DFT results

| Formula | System | experiment | Functional | Remark | top zone-centre optical mode [cm-1] |
|---|---|---|---|---|---|
| cubic aluminium arsenide | +1.5% axial strain in the [110] direction | unstrained AlAs (zinc blende, F-43m): highest zone-centre phonon 363 cm⁻¹ (Raman) | DFT-r2SCAN | without LO-TO splitting | 357 |